Task: estimate the PET-OMat-S (machine-learned potential) result for Co2 Cu1 Ni1 (space group P-6m2, #187).
Answer: bulk modulus 186 GPa

Q: What does DFT (LDA) give for B1 K1 Li2 N2 (space group I4/mmm, #139)?
A: The bulk modulus is 67 GPa.

Q: What does PET-OMat-S (machine-learned potential) give for Ir1 Ni1 W2 (space group Pmmm, #47)?
A: The bulk modulus is 282 GPa.

Q: What does DFT-PBEsol give for Au3 Zn1 (space group R-3m, #166)?
A: The bulk modulus is 160 GPa.

Q: What does r2SCAN+rVV10 give for SnS2 (space group Fd-3m)?
A: The bulk modulus is 48 GPa.
In the lab, SnS2 (P-3m1) shows a bulk modulus of 27.9 GPa.

Task: estimate the DFT-PBEsol result for Ge1 Si1 Sn2 (space group P-4m2, #115).
Answer: bulk modulus 57 GPa

Task: estimate the MACE-MPA-0+D3(BJ) (machine-learned potential) result for Bi1 La1 O6 Sc2 (space group R3, #146).
Answer: bulk modulus 114 GPa

Q: What does DFT-PBE give for Be3 Hg1 S3 Se1 (space group P3m1, #156)?
A: The bulk modulus is 72 GPa.

Q: What does MACE-MPA-0 (machine-learned potential) give for Co1 Ge2 Ni3 Si2 (space group Pm, #6)?
A: The bulk modulus is 156 GPa.

Q: What does DFT-r2SCAN give for ilmenite-type ZnSiO3 (space group R-3)?
A: The bulk modulus is 215 GPa.
Experiment gives it a bulk modulus of 216 GPa (powder, static compression to 12 GPa).

Q: What does DFT-PBEsol give for Ge1 Sn1 (space group F-43m, #216)?
A: The bulk modulus is 52 GPa.

Task: estimate the PET-OMat-S (machine-learned potential) result for rubidium tungstate (space group Fd-3m, #227).
Answer: bulk modulus 33 GPa

Q: What does PET-OMat-S (machine-learned potential) give for Se2MoO9 (space group Cmmm)?
A: The bulk modulus is 121 GPa.

Q: What does DFT-PBEsol give for Cs2AgInF6 (space group Fm-3m) (on the lattice of Cs2NaInF6)?
A: The bulk modulus is 61 GPa.

Task: estimate the DFT-PBE result for indium phosphide (space group P-6m2, #187).
Answer: bulk modulus 63 GPa
Measurements on InP (cubic, F-43m) find a bulk modulus of 71 GPa.

Task: estimate the PET-OMat-S (machine-learned potential) result for O6 Te1 W1 (space group P4mm, #99) (remark: doubtful).
Answer: bulk modulus 199 GPa